Calculated properties

FePbF6 in R-3 by DFT-LDA → magnetic moment per atom 0.50 μB/atom
BaCoIrAs2 in F222 by DFT (PBEsol) (remark: doubtful: it relaxed to a cell whose proportions differ from the given one's by over 8%) → mean atomic volume 19.8 Å^3/atom
Mo3PtGeSi3 in P4mm by PET-MAD-S 1.6 (machine-learned potential) → c44 65.68 GPa, ν_VRH 0.359, aggregate compressional wave velocity VP 5.514 km/s, transverse sound velocity vt of the polycrystalline aggregate 2.588 km/s, elastic Debye temperature θD 359.1 K
Ti6Mn3Al2Tl in Cmmm, cell parameters taken from Ti6Mn3TlIn2 by DFT (PBEsol) (remark: without LO-TO splitting) → highest optical phonon frequency at Γ 287 cm-1
Ti3Pt in Pm-3n by HSE06 hybrid DFT → theoretical VBM–CBM gap 0.00 eV; vs experiment: band gap = 0 eV (a metal, no gap)
CaYPt2 in P4/mmm by HSEsol+SOC → density of states within about 0.2 eV of the Fermi energy 0.387 states/eV per atom, mean Fermi speed 6.876 10⁵ m/s
Ba2SrAs2 in P-3m1, +1.5% biaxial strain parallel to (0001) by M06 → theoretical minimum direct energy gap 1.606 eV
La5YO9 in P31m by DFT (PBEsol) (remark: without LO-TO splitting) → highest optical phonon frequency at Γ 521 cm-1
InAl2N3 in Cc, cell parameters taken from GaAl2N3 by DFT (PBEsol) → static dielectric constant κ 8.8
Hf2Ge in I4/mcm, under +1.5% shear between [001] and [110] by DFT (PBEsol) → theoretical VBM–CBM gap 0.00 eV; vs experiment: unstrained Hf2Ge (I4/mcm): band gap = 0 eV (metallic, no gap)
SrMgCu2 in R3m, cell parameters taken from SrMgZn2 by DFT (PBEsol) (remark: doubtful) → ħω_p,c 3.689 eV
WSi2C3 in P3m1 by r2SCAN meta-GGA → mean atomic volume 11.2 Å^3/atom
CrPb2 in I4/mmm by DFT (PBEsol) (remark: not the ground state) → density of states within about 0.2 eV of the Fermi energy 0.757 states/eV per atom, mean Fermi speed 5.484 10⁵ m/s, spin polarization around the Fermi energy 29.65 %, maximum site-projected spin moment 3.706 Bohr magnetons
Ti4STe7 in P3m1 by BEEF-vdW → enthalpy of formation -0.65 eV/atom
Au2HgSnS3Te in Cm by r2SCAN meta-GGA (remark: without LO-TO splitting) → highest optical phonon frequency at Γ 344 cm-1
HfSnO4 in P21/m by DD-r2SCANH → theoretical minimum direct energy gap 5.237 eV
LaHf2NbO8 in I-4 by HSE06 hybrid DFT → density ρ 8.036 g/cc, nearest-neighbor distance averaged over all atoms 1.998 Å, a-axis length 5.263 Å, unit-cell parameter c 10.70 Å, mean La-site bond distance (CN = 4) 2.410 Å
SrMg2Y in P4/mmm by vdW-DF3-opt2 → compression modulus 30 GPa
ZrNi2Al in P63/mmc by DFT (PBEsol) (remark: without LO-TO splitting) → highest optical phonon frequency at Γ 359 cm-1
SnSi4C5 in I-4 by r2SCAN meta-GGA → a-axis length 7.083 Å, unit-cell parameter c 4.496 Å, density ρ 4.286 g/cc, nearest-neighbor distance averaged over all atoms 1.913 Å
ZrHf2CN2 in Imm2 by DFT (PBEsol) → aggregate compressional wave velocity VP 6.679 km/s, transverse sound velocity vt of the polycrystalline aggregate 3.998 km/s, elastic Debye temperature θD 577.9 K
NiAlGe in F-43m, +1.6% strain applied along the [110] axis by SevenNet-l3i5 (machine-learned potential) (remark: without LO-TO splitting) → highest optical phonon frequency at Γ 279 cm-1
Cu2SbAsS8 in C2 by r2SCAN+D3(BJ) (remark: without LO-TO splitting) → highest optical phonon frequency at Γ 459 cm-1
CdZn4SeTe4 in R3m, -1.2% biaxial strain parallel to (10-10) by HSE06 hybrid DFT → out-of-plane strain normal to (10-10) 0.990 %
TiNH in F-43m, under +4.5% shear between [001] and [110] by DFT-LDA (remark: without LO-TO splitting) → highest optical phonon frequency at Γ 1248 cm-1
LaYSc2Ge2O10 in C2 by DFT (PBEsol) → mean atomic volume 12.9 Å^3/atom
Na4AgCl5 in R-3m by SevenNet-l3i5 (machine-learned potential) → enthalpy of formation -1.57 eV/atom
Ba2LuFeO6 in Fm-3m by DFT (PBEsol) (remark: not the ground state) → magnetic moment per atom 0.30 μB/atom
Pb4CGe3 in P-4m2 by AM05 → density of states within about 0.2 eV of the Fermi energy 0.255 states/eV per atom
In2SeS in Pmn21 by r2SCAN meta-GGA → min. optical phonon freq. at Γ (imag. as negative) 38.25 cm-1, average lattice thermal conductivity at room temperature 4.637 W/m·K, mean phonon thermal conductivity κph at room temperature, excluding phonon-isotope scattering 4.670 W/m·K
CaNiGe in P4/nmm by HSE06 hybrid DFT → density of states within about 0.2 eV of the Fermi energy 0.530 states/eV per atom
Cd3Hg2Se5 in I-4m2, +1% strain applied along the [100] axis by MACE-MPA-0+D3(BJ) (machine-learned potential) (remark: without LO-TO splitting) → highest optical phonon frequency at Γ 185 cm-1